Formula  Symmetry  System  Method  Remark  Result  experiment
cubic InN  -  at 4.5 GPa  DFT-PBEsol  -  volume 15 Å³ per atom  InN (P63mc) at ambient pressure: volume = 15.39 Å³/atom (diffraction)
Na2Pb2Cl3I3  P-4m2  at 0.5 GPa  DFT-PBE  -  lattice constant a 5.742 Å; lattice constant c 12.59 Å; density 3.791 g/cm³; mean distance to the nearest neighbour 3.119 Å; shortest distance from I to its first shell of neighbours 3.067 Å; longest distance from I to its first shell of neighbours 4.060 Å  -
PtAg2H2  Immm  -  DFT-PBEsol  -  density of states within about 0.2 eV of the Fermi level 0.157 states/eV per atom  -
NbCrGe  P-62m  -  r2SCAN+rVV10  doubtful: it includes the strain energy of another functional's geometry  energy of formation -0.3 eV per atom  -
WCo3PtPd3  P-4m2  on the lattice of WCo3PtNi3  DFT-PBEsol  -  mean distance to the nearest neighbour 2.482 Å; mean distance from the Pd site to its 12 nearest neighbours 2.547 Å  -
ZnBeSeTe  P3m1  -  DFT-PBE  -  mean electron mass 0.15 electron masses  -
4H-SiC  P6_3mc  -  GW (G0W0@PBEsol)  -  computed band gap 3.1 eV  band gap = 3.2 eV (4H, indirect)
K3ErI6  Fm-3m  -  DFT-PBE  -  lattice constant a 12.72 Å; density 3.374 g/cm³; mean distance to the nearest neighbour 3.345 Å  -
Rb2Li2TeSe3  P3m1  at 0.5 GPa  GW (G0W0@PBEsol)  -  computed smallest direct gap 1.717 eV  -
wurtzite CdS  P63mc  -1.2% biaxial strain in the (11-20) plane  CHGNet 0.3.0 (machine-learned potential)  -  volume 26 Å³ per atom  unstrained CdS (P63mc): volume = 25.12 Å³/atom (diffraction)
In3SbS2Se4  Cm  +1% uniaxial strain along [100]  PBE+D3(BJ)  -  computed band gap 0.4 eV  -
CsRbPb2I6  P4/mmm  on the lattice of CsRbPb2Br6  PBE+D3(BJ)  -  computed smallest direct gap 0.425 eV  -
La3Co2  R-3  -  DFT-PBEsol  -  computed band gap 0.0 eV  -
δ′-Ti2N  -  -3% biaxial strain in the (001) plane  GFN1-xTB (tight binding)  -  volume 12 Å³ per atom  unstrained Ti2N (I41/amd): volume = 12.58 Å³/atom (diffraction)
SrInCrO4  Pnma  -  PBE+U  -  largest spin moment on one atom 1.130 μB  -
ordered W0.5Mo0.5Ru3  P-6m2  -  SCAN  -  computed band gap 0.0 eV  -